First-principles data

SevenNet-0 (machine-learned potential) run on MoNiAl [P-6m2] finished: volume = 13.8 Å³/atom
hybrid DFT (HSE06) run on ZrPdSi [P-6m2] finished: volume = 16.5 Å³/atom
DFT (LDA) run on Cu2HgSnS4 [I-42m] finished: volume = 20.2 Å³/atom
hybrid DFT (HSE06) run on Pt3Au2 [P-3m1] finished: volume = 16.1 Å³/atom
DFT (LDA) run on ordered Cd0.25Hg0.75O [Pm], -2% (010) biaxial strain finished: volume = 14.6 Å³/atom
PET-OMat-S (machine-learned potential) run on MgBeSe2 [Cm] finished: volume = 21.8 Å³/atom
DFT (r2SCAN) run on Mo3AsP2 [P-6m2] finished: volume = 15.0 Å³/atom
HISS run on MgSnHg2S4 [I-42m] finished: volume = 26.4 Å³/atom
vdW-DF3-opt1 run on CaGaAlS4 [P4/nbm] finished: volume = 21.3 Å³/atom
BEEF-vdW run on Na2HgCl4 [Cmmm] finished: volume = 26.3 Å³/atom
SevenNet-0 (machine-learned potential) run on Ta3V2N5 [P-6m2] finished: volume = 10.2 Å³/atom
DFT (PBEsol) run on AlB4N5 [I-4m2], at 10 GPa finished: volume = 6.5 Å³/atom
DFT (PBEsol) run on MgZrAuAg [F-43m] finished: volume = 18.3 Å³/atom
DFT (PBEsol) run on WPtAl [P4/nmm] finished: volume = 15.1 Å³/atom
DFT (r2SCAN) run on CdNiOS [P4/nmm] finished: volume = 15.4 Å³/atom
PET-OMAD-S (machine-learned potential) run on In2S2Se [Imm2] finished: volume = 26.7 Å³/atom
r2SCAN+rVV10 run on AlB2-type VB2 finished: volume = 7.7 Å³/atom [experimental value: volume 7.82 Å³/atom (diffraction)]
MACE-MPA-0 (machine-learned potential) run on ZnIn2SnO6 [R3], ε_[0001] = +2.4%, uniaxial finished: volume = 12.7 Å³/atom
rVV10 run on TiW3S5Te3 [P3m1] finished: volume = 21.5 Å³/atom
rev-vdW-DF2 run on RhSn2 [Fm-3m], +1% (001) biaxial strain finished: volume = 22.9 Å³/atom [experimental value: unstrained RhSn2 (I4/mcm): volume 19.37 Å³/atom (diffraction)]
DFT (r2SCAN) run on CoGe2 [Fm-3m] finished: volume = 14.6 Å³/atom
DFT (PBEsol) run on chalcopyrite CuBSe2 [I-42d], -4.5% uniaxial strain along [001] finished: volume = 16.4 Å³/atom
MACE-MPA-0 (machine-learned potential) run on HfTiS4 [Pmn21] finished: volume = 22.3 Å³/atom
MS1 run on AgCu2 [Immm] finished: volume = 13.2 Å³/atom
DFT (PBEsol) run on CuAuIn4 [P4/mmm] finished: volume = 21.9 Å³/atom
OFR2 run on TiTa2Nb3 [P4/mmm] finished: volume = 17.5 Å³/atom
DFT (PBEsol) run on Mg2Co3As [R-3m] finished: volume = 13.1 Å³/atom
OFR2 run on WPt2Ni [I4/mmm] finished: volume = 13.9 Å³/atom
DFT (PBEsol) run on PtMn [P4/mmm], +0.75% biaxial strain in the (110) plane finished: volume = 14.0 Å³/atom [experimental value: unstrained PtMn (P4/mmm): volume 14.66 Å³/atom (diffraction)]
DFT (r2SCAN) run on Mg3Cd3S4Te2 [P3m1] finished: volume = 27.4 Å³/atom
DFT (r2SCAN) run on SrMg2TeO6 [R-3], under 5 GPa finished: volume = 12.3 Å³/atom
PET-OMat-S (machine-learned potential) run on In5GaN6 [P31m] finished: volume = 15.3 Å³/atom